According to DFT-PBEsol, InB3AsPSb2 [No. 1] has an atomic volume of 18.1 Å³/atom.
According to PBEsol+D3(BJ), AgSrP [No. 194] has an atomic volume of 21.4 Å³/atom. Measurements on it find a volume of 23.09 Å³/atom (diffraction).